r2SCAN meta-GGA gives Ra₂LaOsO₆ (No. 225) a mean atomic volume of 16.4 Å³/atom.
N12 gives Ta5Ga6 (Cmmm) (at 10 GPa) a mean atomic volume of 15.1 Å³/atom.
r2SCAN meta-GGA gives TaMn₂In (No. 123) (treated as non-magnetic) a mean atomic volume of 14.8 Å³/atom.
Measurements on NbC (Fm-3m) find a volume of 11.16 Å³/atom (diffraction). HSE06 hybrid DFT gives NbC (P63/mmc) a mean atomic volume of 11.0 Å³/atom.
r2SCAN meta-GGA predicts that Hf4C3Se (Cmmm) has a mean atomic volume of 14.2 Å³/atom.
PET-OMat-S (machine-learned potential) gives Ta₂Cr₂AlC₃ (No. 194) ((0001) in-plane biaxial strain of +0.5%) a mean atomic volume of 11.6 Å³/atom.
When unstrained C6H2Cl2O4 (P21/c) is measured, the volume is 12.31 Å³/atom (100 K, diffraction). r²SCAN+D3(BJ) predicts that C₆H₂Cl₂O₄ (No. 14) ((001) in-plane biaxial strain of +2%) has a mean atomic volume of 12.3 Å³/atom.
HSE06 hybrid DFT gives ZnSnCl6 (R-3) (+1.5% biaxial strain in the (0001) plane) a mean atomic volume of 24.1 Å³/atom.
rSCAN gives Pb₇SnSe₈ (No. 225) a mean atomic volume of 29.0 Å³/atom.
HSE06 hybrid DFT predicts that Ni₅Co₂Sn (No. 139) (external pressure of 2.5 GPa) (remark: doubtful) has a mean atomic volume of 11.8 Å³/atom.
HSE06 hybrid DFT predicts that ZrTi₂Pt₃Si₃ (No. 156) ((0001) in-plane biaxial strain of -1%) has a mean atomic volume of 17.2 Å³/atom.
PET-OMAD-S (machine-learned potential) predicts that La₅Y₃Sb₈ (No. 166) ((0001) in-plane biaxial strain of +1.5%) has a mean atomic volume of 32.2 Å³/atom.
DFT-LDA gives NbPd (P4/mmm) a mean atomic volume of 15.4 Å³/atom.
r2SCAN meta-GGA gives CeSi₂ (No. 141) a mean atomic volume of 19.8 Å³/atom.
PET-OMat-S (machine-learned potential) gives Tl₂AsBi (No. 122) ((110) in-plane biaxial strain of -2.4%) a mean atomic volume of 36.3 Å³/atom.
SevenNet-l3i5 (machine-learned potential) gives Y₄SbTe₃S (No. 8) a mean atomic volume of 30.9 Å³/atom.
HISS gives Nb₈Pt (No. 69) a mean atomic volume of 17.3 Å³/atom.
r²SCAN+D3(BJ)+SOC gives C₃F₃BrN₂S₃ (No. 11) a mean atomic volume of 18.3 Å³/atom.
r2SCAN meta-GGA gives MnPtNi₂ (No. 123) (external pressure of 2.5 GPa) a mean atomic volume of 12.4 Å³/atom.
DFT (PBEsol) gives W₂Si₃C₅ (No. 44) (-3% uniaxial deformation along [010]) a mean atomic volume of 11.2 Å³/atom.
optPBE-vdW predicts that BrI (No. 63) ((001) in-plane biaxial strain of -3%) (remark: doubtful: it relaxed to a cell whose proportions differ from the given one's by over 8%) has a mean atomic volume of 37.8 Å³/atom.
LDA+SOC predicts that Pt₅CdSi (No. 123) has a mean atomic volume of 15.4 Å³/atom.
HSE06 hybrid DFT predicts that Re5Ag3 (Cmm2) has a mean atomic volume of 15.7 Å³/atom.
When Bi2Se3 (Pnma) is measured, the volume is 28.11 Å³/atom (diffraction). r2SCAN meta-GGA predicts that orthorhombic Bi₂Se₃ has a mean atomic volume of 29.7 Å³/atom.
HSE06 hybrid DFT gives MnAu₃Al (No. 11) a mean atomic volume of 16.7 Å³/atom.
DFT (PBEsol) predicts that WTa₂Al₈ (No. 12) (-3% uniaxial deformation along [001]) has a mean atomic volume of 15.3 Å³/atom.
DFT (PBEsol) gives ZnSc₄As₄S (No. 160) (-1.5% uniaxial deformation along [112̄0]) a mean atomic volume of 25.9 Å³/atom.
r2SCAN meta-GGA predicts that SnGeSeTe (No. 160) has a mean atomic volume of 28.2 Å³/atom.
GFN1-xTB (tight binding) gives W₂Se (No. 12) a mean atomic volume of 18.9 Å³/atom.
r2SCAN meta-GGA gives Sc3Pt2In (P4/mmm) a mean atomic volume of 19.4 Å³/atom.
PET-OMAD-S (machine-learned potential) predicts that WNb (No. 65) has a mean atomic volume of 16.5 Å³/atom.
revTPSS gives AgRa₂ReO₆ (No. 225) a mean atomic volume of 15.6 Å³/atom.